Computed values

r2SCAN gives elpasolite Cs₂NaBiF₆ [Fm-3m] a calculated minimum direct band gap of 5.80 eV.

r2SCAN gives ThTaO4Cl [P21/m] an atomic volume of 16 Å3/atom.

r2SCAN+U gives tetragonal RbCrF₃ perovskite [I4/mcm] a largest atom-resolved magnetic moment of 3.10 μ_B, a volume magnetization μ0M of 0.00 T and an energy by which FM order is favored over the best competing order of -4 meV per magnetic atom.

r2SCAN+U gives Mg₂CoO₃ [Immm] a net magnetic moment μ of 0.0 μB/atom.

r2SCAN predicts that Zr₄TcB₂As [Amm2] has a net magnetic moment μ of 0.0 μB/atom.

PBE gives ZrTiW [Imma] an incompressibility of 150 GPa.

HSEsol predicts that RbGaBr4 [Pnma] has a net magnetic moment μ of 0.0 μB/atom.

HSE06 predicts that K2AgF6 [C2/m] has a largest atom-resolved magnetic moment of 0.38 μ_B, a volume magnetization μ0M of 0.00 T and an energy by which FM order is favored over the best competing order of -2 meV per magnetic atom.

r2SCAN predicts that Hf2ZrB6 [P6/mmm] has a ΔEf of -1.1 eV/atom.

rev-vdW-DF2 predicts that rubidium(I) oxide (Rb₂O) [R-3m] has an atomic volume of 29 Å3/atom. Measurements on Rb2O (Fm-3m) find a volume of 25.52 Å³/atom (diffraction).

PBEsol+DMFT at 600 K with a fixed double counting, paramagnetic predicts that TiFe₅ [F-43m] (double counting: fixed, kelvin: 600) has a DMFT spectral gap in the paramagnetic state of 0.0 eV, a largest screened local moment along one axis from paramagnetic DMFT of 2.5 μ_B and a largest instantaneous local magnetic moment along one axis from DMFT of 2.75 μ_B.

r2SCAN+rVV10 gives Sr2GeWO6 [R3] an atomic volume of 15 Å3/atom.

PBEsol predicts that zirconium monohydride (ZrH) [Pm-3] has a ΔEf of -0.5 eV/atom.

r2SCAN gives SrMnSb2 [P4/nmm] an atomic volume of 28 Å3/atom.

PBE gives Mg₂Pt [Fddd] a net magnetic moment μ of 0.0 μB/atom.

PBE gives HgAs [Cmce] (nonmagnetic calculation) a crystallographic density Dx of 7.14 g/cm^3 and an energy of cohesion of 1.51 eV/atom.

r2SCAN+rVV10 predicts that manganese diantimonide (MnSb₂) [P4₃2₁2] has a calculated band gap of 0.1 eV.

PBEsol gives YbSbO₄ [I4₁md] a ΔE(f → empty bands) in the Hubbard-I limit of 6.6 eV.

HSE06 gives Ag2BeSiO4 [I-4] a calculated band gap of 2.6 eV.

r2SCAN gives weissbergite (thallium antimony disulfide) [P-1] a shear modulus μ of 8 GPa and a Young's modulus of 21 GPa.

r2SCAN predicts that MgMn6Ge6 [P6/mmm] has an atomic volume of 14 Å3/atom.

r2SCAN predicts that HfNi₃Al₂ [P-3m1] has an atomic volume of 13 Å3/atom.

r2SCAN+U predicts that sodium hexafluoronickelate(III) (Na₃NiF₆) [P2₁/m] has an energy by which FM order is favored over the best competing order of -34 meV per magnetic atom.

r2SCAN predicts that WMnFeB₂ [Imm2] has an atomic volume of 10 Å3/atom.

r2SCAN+rVV10 predicts that Cs₂HgSn [Cmcm] has a ΔEf of -0.4 eV/atom.

r2SCAN+rVV10 gives BaSrPb [Pnma] a shear modulus μ of 16 GPa and a Young's modulus of 39 GPa.

PBE gives Ta₃Os₅B₂ [P4/mbm] an atomic volume of 14 Å3/atom.

r2SCAN gives pyrite-type gold diantimonide a net magnetic moment μ of 0.0 μB/atom.

PBE gives Na₄CoO₃ [Cc] a largest atom-resolved magnetic moment of 2.16 μ_B, a volume magnetization μ0M of 0.00 T and an energy by which FM order is favored over the best competing order of -4 meV per magnetic atom.

r2SCAN gives Pd₃Sn₇Sb₂ [P3m1] (nonmagnetic calculation) a shear modulus μ of 23 GPa and a Young's modulus of 62 GPa.

r2SCAN gives Sr₂MnGe₂ [Cmcm] a crystallographic density Dx of 4.78 g/cm^3, a decomposition energy ΔEd (compound minus competing phases) of 18 meV/atom, an energy of cohesion of 3.53 eV/atom and a density of states at the Fermi level of 0.15 per eV per atom.

r2SCAN+rVV10 predicts that RhPS [Pca2₁] has a crystallographic density Dx of 6.11 g/cm^3, a decomposition energy ΔEd (compound minus competing phases) of -221 meV/atom and an energy of cohesion of 5.04 eV/atom. Experimentally, RhPS (pyrite type) has a density of 6.14 g/cm³ (298 K, X-ray density).